| formula | space group | system | theory | remark | result | experiment |
|---|---|---|---|---|---|---|
| HfSnW2O10 | Cm | - | PBE | doubtful: the cell and its end members may not have kept one structure | energy of mixing from SnWO5 and HfWO5 in the Pm structure -15.99 meV/atom | - |
| silver chloride (AgCl) | - | (001)-oriented slab, film thickness ~11 Å | HSE06 | - | calculated smallest direct gap 3.836 eV | - |
| Sn3SiGe4 | P-43m | - | LDA | - | lattice constant a 5.915 Å | - |
| ordered W$_{0.5}$Mo$_{0.5}$S$_2$ | P$\bar{3}$m1 | P$_{S}$ defect (site 3 of 4), 1 in every 32 substituted | LDA | doubtful: it includes the strain energy of another functional's geometry | substitution energy 1.91 eV | - |
| AlB2-type hafnium diboride | P6/mmm | Ga$_{B}$ defect, 1 in every 16 substituted | PBEsol | - | substitution energy 3.22 eV | - |
| (001)-oriented alpha-PbO2-type germanium dioxide surface | Pbcn | d$_{slab}$ = 7.2 Å | PBE | doubtful: it includes the strain energy of another functional's geometry | surface energy 1.20 J/m² | - |
| HfZrSSe$_3$ | Pm | - | PBE+D3(BJ) | without LO-TO splitting | highest zone-center phonon 299 cm⁻¹ | - |
| LiPd2Sn | Fm-3m | (110) surface, 9.0 Å film | RPBE | doubtful | density of states within about 0.2 eV of the Fermi level 0.335 states/eV per atom | - |
| (110)-oriented rutile titanium dioxide surface | P4$_2$/mnm | d$_{slab}$ = 9.7 Å | PBE+U | - | ionization energy 7.20 eV | ionisation energy = 8.2 eV ((110) face) |
| YSc$_3$AlN$_5$ | Cm | - | revTPSS | - | hole mass (harmonic mean over directions) 0.418 m_e | - |
| calcite-type AlBO3 | R-3c | Ge substituting for B, 1 in 8 | PBE | - | substitution energy 5.85 eV | - |
| ordered Si$_{0.875}$Ge$_{0.125}$ | P$\bar{4}$3m | - | PBEsol | - | bulk modulus 90 GPa | - |
| CdI2-type H$_2$ZnO$_2$ | - | 2D sheet, thickness of 3 layers | HSE06@PBE | - | electron affinity 1.13 eV | - |
| (110)-oriented ordered K$_{0.5}$Rb$_{0.5}$Au surface | Fm$\bar{3}$m | d$_{slab}$ = 11.6 Å | PBE | - | surface energy 0.16 J/m² | - |
| Ti$_5$Te$_4$ | I4/m | - | PBE | - | density of states within about 0.4 eV of the Fermi level 0.906 states/eV per atom | - |
| TaSiC$_2$ | P3m1 | As$_{C}$ defect (next to 1 Si and 3 Ta), 6.25% As substitution | PBEsol | - | lattice constant a 3.226 Å; lattice constant c 11.18 Å; mean distance from the doped site to its 4 nearest neighbours 2.385 Å; change in volume per atom 3.454 % | - |